Crystal  Symmetry  System  Theory  Remark  Result  experiment
beta-Ga2Se3  -  substitutional nickel impurity at the gallium site (site 2 of 2), doped with 25% nickel  r2SCAN  -  theoretical largest spacing between adjacent energy levels near the Fermi level 1.142 eV; theoretical highest occupied to lowest unoccupied eigenvalue gap 0.000 eV  undoped Ga2Se3 (β, Cc): band gap = 2.04 eV (77 K, indirect, electroabsorption)
CoPdGe2Si2  R3m  -  r2SCAN  -  enthalpy of formation -0.15 eV per atom  -
(010)-oriented CaNiAl surface  Pbcm, No. 57  11.2 Å slab  HSE06  -  theoretical band gap 0.00 eV  -
CaPt3P  C2/m, No. 12  neutral platinum monovacancy (12-fold site), relative to the pure elements, supercell of 30 atoms  HSE06  doubtful: it includes the strain energy of another functional's geometry  formation energy 1.56 eV  -
(100)-oriented AgInSn3 surface  C2/m, No. 12  9.2 Å slab  HSE06  doubtful: it includes the strain energy of another functional's geometry  specific surface energy 0.38 J/m^2  -
CaPdAlSi2  I-4m2, No. 119  neutral silicon monovacancy, relative to the pure elements, supercell of 45 atoms  vdW-DF-cx  doubtful: it includes the strain energy of another functional's geometry  formation energy 1.18 eV  -
PdSnSe3  C2/m  neutral Sn vacancy, 30-atom cell  r2SCAN+rVV10  -  mean radial shift ⟨Δr⟩ of the defect's first neighbours (negative if inward) -0.579 Å; maximum host-atom displacement 1.176 Å  -
WAlO4  C2/m, No. 12  -  HSE06  -  a 9.097 Å; b-axis lattice constant 5.707 Å; unit-cell parameter c 4.553 Å  a = 9.069, b = 5.705, c = 4.541 Å (X-ray diffraction, on the paper's own axes)